{"compound": "rhombohedral ordered Hf₀.₂₅Zr₀.₇₅S₂", "space_group": "R-3m, No. 166", "system": "at 7.5 GPa", "method": "rev-vdW-DF2", "DOS within ~0.4 eV of E_F [states/eV per atom]": 0.239}
{"compound": "marshite (CuI)", "system": "biaxially strained by -0.75% in the (111) plane", "method": "GW (G0W0 from PBEsol)", "calculated minimum direct band gap [eV]": 2.156, "experiment": "unstrained CuI (zincblende, F-43m): band gap 3.12 eV (4 K, exciton absorption series)"}
{"compound": "B2 MgAg", "space_group": "Pm-3m", "system": "+1.5% biaxial strain in the (111) plane, other dimensions held", "method": "DFT-PBEsol", "remark": "without LO-TO splitting", "ω_max(Γ) [cm-1]": 206}
{"compound": "ClNa", "method": "DFT-PBEsol", "mean electronic dielectric constant ε_∞": 2.570, "orientationally averaged refractive index in the long-wavelength limit": 1.603, "birefringence n_∥ − n_⊥ relative to the optic axis": 0.000, "experiment": "electronic permittivity 2.2, refractive index 1.544 (halite, cubic, at 589 nm)"}
{"compound": "tetragonal IrMn", "space_group": "P4/mmm, No. 123", "method": "SevenNet-0 (machine-learned potential)", "remark": "not the ground state", "cell volume per atom [Å³/atom]": 13.0, "experiment": "volume 13.53 Å³/atom (diffraction)"}
{"compound": "rhombohedral Cl₄Cs₆O", "space_group": "R-3c, No. 167", "system": "+0.8% strain applied along the [11-20] axis", "method": "DFT-PBEsol", "lattice constant a [Å]": 13.13, "unit cell dimension c [Å]": 16.49, "density ρ [g/cm³]": 3.846, "average nearest-neighbor distance [Å]": 3.054, "shortest bond length from O to its first coordination sphere [Å]": 2.813, "distance from oxygen to the furthest atom in its first coordination sphere [Å]": 2.820, "experiment": "unstrained Cl4Cs6O (R-3c): a = 13.247, c = 16.58 Å (diffraction)"}
{"compound": "orthorhombic O₂SeSnTi", "space_group": "Pmm2, No. 25", "system": "keeping the SnTiO₂S lattice", "method": "DFT (LDA)", "average nearest-neighbor distance [Å]": 2.123, "⟨d_NN⟩ (Se site, 4-fold coordination) [Å]": 2.610}
{"compound": "monoclinic Ga₅InP₃Sb₃", "space_group": "Cm, No. 8", "method": "DFT (LDA)", "heat of formation [eV per atom]": -0.19}
{"compound": "orthorhombic AlCu", "space_group": "Pmmn, No. 59", "system": "biaxially strained by +2.4% in the (010) plane", "method": "PET-MAD-S 1.6 (machine-learned potential)", "remark": "without LO-TO splitting", "ω_max(Γ) [cm-1]": 324}
{"compound": "hexagonal NW", "space_group": "P6₃mc, No. 186", "method": "DFT (LDA)", "heat of formation [eV per atom]": -0.45, "experiment": "NW (phase not stated): formation enthalpy -24 kJ/mol"}
{"compound": "Pb2ZrTiO6", "space_group": "Pmm2", "method": "mBJ", "calculated minimum direct band gap [eV]": 2.985}
{"compound": "trigonal C₂MoSi", "space_group": "P3m1, No. 156", "system": "biaxially strained by -1.5% in the (0001) plane", "method": "PET-OMat-S (machine-learned potential)", "E(ε) − E(0) [meV per atom]": 6.268, "mean biaxial stress (tension positive) [GPa]": -5.845}
{"compound": "rhombohedral AlAsPTl", "space_group": "R3m, No. 160", "method": "PET-OMat-S (machine-learned potential)", "modulus of rigidity (Hill average) [GPa]": 27.57, "VRH-averaged elastic modulus E [GPa]": 70.99, "stiffness matrix element C11 [GPa]": 94.65, "stiffness matrix element C12 [GPa]": 36.75, "stiffness matrix element C13 [GPa]": 31.56, "stiffness matrix element C33 [GPa]": 112.8}
{"compound": "tetragonal CoLa₂O₅Sr", "space_group": "I4/mcm, No. 140", "method": "PBE+U", "total magnetic moment per atom [μB/atom]": 0.00}
{"compound": "trigonal BrI₂Na₃", "space_group": "P-3m1, No. 164", "method": "WC", "hole eff. mass (directional harmonic avg.) [m₀]": 0.820}
{"compound": "hexagonal Al₂Ge₂Ni₇", "space_group": "P-6m2, No. 187", "system": "biaxially strained by -2.25% in the (0001) plane", "method": "DFT-PBEsol", "DOS within ~0.4 eV of E_F [states/eV per atom]": 0.483, "E(ε) − E(0) [meV per atom]": 17.60, "mean biaxial stress (tension positive) [GPa]": -10.85}
{"compound": "orthorhombic H₂PbSnV₂", "space_group": "Pmm2, No. 25", "method": "PET-OMat-S (machine-learned potential)", "bulk elastic modulus [GPa]": 79}
{"compound": "monoclinic ordered Cd₀.₇₅Hg₀.₂₅Te", "space_group": "Cm, No. 8", "system": "biaxially strained by +2% in the (100) plane", "method": "DFT-PBEsol", "lattice constant a [Å]": 15.00, "cell length b [Å]": 4.692, "unit cell dimension c [Å]": 8.116, "density ρ [g/cm³]": 6.197, "average nearest-neighbor distance [Å]": 2.820, "shortest bond length from Te to its first coordination sphere [Å]": 2.817}
{"compound": "hexagonal antiperovskite Ba₃NNa", "system": "under +4.5% shear between [0001] and [1-100]", "method": "DFT (r2SCAN)", "average nearest-neighbor distance [Å]": 3.029}
{"compound": "L10 FePd", "system": "FM state", "method": "DFT-PBEsol", "total magnetic moment per atom [μB/atom]": 1.62, "experiment": "FePd (disordered fcc, Fm-3m): saturation moment per atom 1.5 μB (298 K, atomically disordered)"}
{"compound": "hexagonal C₂GeTi₃", "space_group": "P6₃/mmc, No. 194", "method": "LDA (VWN)", "calculated energy gap [eV]": 0.00, "experiment": "band gap 0 eV (MAX phase, a metal, no gap)"}
{"compound": "Ni", "system": "FM state", "method": "DFT (r2SCAN)", "DOS within ~0.4 eV of E_F [states/eV per atom]": 1.287, "spin polarization P close to the Fermi level [%]": -78.14, "largest atomic spin magnetic moment [Bohr magnetons]": 0.748, "experiment": "Ni (Fm-3m): ordered moment 0.6 μB (for Ni, reduced to saturation at 0 K)"}
{"compound": "orthorhombic CSi", "space_group": "Amm2, No. 38", "system": "biaxially strained by +1% in the (001) plane", "method": "Tersoff (force field)", "lowest zone-centre optic mode frequency (negative when imaginary) [cm-1]": 276.1}
{"compound": "layered CoLiO₂", "space_group": "R-3m, No. 166", "method": "DFT-PBEsol", "bulk elastic modulus [GPa]": 160, "experiment": "bulk modulus 141 GPa (layered rhombohedral (O3), powder, 300 K, high-pressure synchrotron XRD)"}